Computed values

In experiments on AgInO2 (R-3m), the volume is 14.63 Å³/atom (diffraction). With MACE-MPA-0 (machine-learned potential), we obtain for AgInO2 (P3m1) a volume of 17 Å³/atom.

With r²SCAN, we obtain for KLaHfO4 (P4/nmm) a volume of 16 Å³/atom.

Calculations on Sc6GaN7 (Immm) with PET-MAD-S 1.6 (machine-learned potential) yield a volume of 11 Å³/atom.

When NbC (Fm-3m) is measured, the volume is 11.16 Å³/atom (diffraction). With BLYP, we obtain for rock-salt NbC (Fm-3m) a volume of 12 Å³/atom.

With PET-MAD-S 1.6 (machine-learned potential), we obtain for CuGaW2O8 (P2) a volume of 11 Å³/atom.

With PW91, we obtain for BaAl2ZrO6 (P4/mmm) a volume of 11 Å³/atom.

With PBEsol+D3, we obtain for ordered Mg0.5Zn0.5Cl2 (C2/m) ((100) in-plane biaxial strain of -0.8%) a volume of 20 Å³/atom.

With PET-OMAD-S (machine-learned potential), we obtain for ZrTa3Nb4N8 (P3m1) ((0001) in-plane biaxial strain of +1.5%) a volume of 11 Å³/atom.

With EAM (force field), we obtain for Co2AgCu (Cm) a volume of 13 Å³/atom.

With r²SCAN, we obtain for PtPdGeSi (P21/m) ((100) in-plane biaxial strain of -1%) a volume of 16 Å³/atom.

With MACE-MPA-0 (machine-learned potential), we obtain for Ba2HfTiSe6 (P-3m1) (+3% uniaxial strain parallel to [0001]) a volume of 29 Å³/atom.

With PET-OMat-S (machine-learned potential), we obtain for TiNbH4 (R-3m) a volume of 8 Å³/atom.

With r²SCAN, we obtain for YRu2P2 (I4/mmm) (-2% uniaxial strain parallel to [001]) a volume of 15 Å³/atom.

Calculations on cubic antiperovskite Ni3ZnN with BLYP yield a volume of 11 Å³/atom.

Calculations on HgCd3S2Se2 (P3m1) with SevenNet-l3i5+D3(BJ) (machine-learned potential) yield a volume of 27 Å³/atom.

With PET-OMat-S (machine-learned potential), we obtain for SrCd3F8 (Pm-3m) (at p = 8 GPa) a volume of 13 Å³/atom.

Calculations on FeGe2 (Fmmm) with GGA-PBEsol yield a volume of 14 Å³/atom.

With GGA-PBE, we obtain for PbB2GeO6 (R-3) a volume of 11 Å³/atom.

Calculations on InGaAlP3 (P3m1) (+3% biaxial strain in the (0001) plane) with GFN1-xTB (tight binding) yield a volume of 24 Å³/atom.

In experiments on SnSe2 (P-3m1), the volume is 25.64 Å³/atom (diffraction). Calculations on 1T-SnSe2 (P-3m1) with r2SCAN+rVV10 yield a volume of 26 Å³/atom.

Calculations on VWSi4 (C2/m) with r²SCAN yield a volume of 13 Å³/atom.

With EAM (force field), we obtain for TiMoAl4 (Amm2) (+1% biaxial strain in the (010) plane) (remark: doubtful: it relaxed to a cell whose proportions differ from the given one's by over 8%) a volume of 17 Å³/atom.

With GGA-PBEsol, we obtain for ordered Cd0.5Mg0.5Se (P3m1) a volume of 27 Å³/atom.

Calculations on Cr2AlNbSe6 (R3) ((0001) in-plane biaxial strain of -0.75%) with PET-OMat-S (machine-learned potential) yield a volume of 21 Å³/atom.